r2SCAN+rVV10 gives orthorhombic Gd<sub>3</sub>BiO<sub>4</sub>I<sub>4</sub> in Amm2, orthorhombic an average volume per atom of 24.2 Å^3/atom.

r2SCAN predicts that X2-Lu<sub>2</sub>SiO<sub>5</sub> in C2/c, monoclinic has an average volume per atom of 12.8 Å^3/atom. Experimentally, it has a volume of 12.86 Å³/atom (293 K, diffraction).

r2SCAN gives monoclinic KCN in P2<sub>1</sub>/m, monoclinic an average volume per atom of 19.4 Å^3/atom.

r2SCAN gives Fe2CoAs in F-43m an average volume per atom of 11.6 Å^3/atom.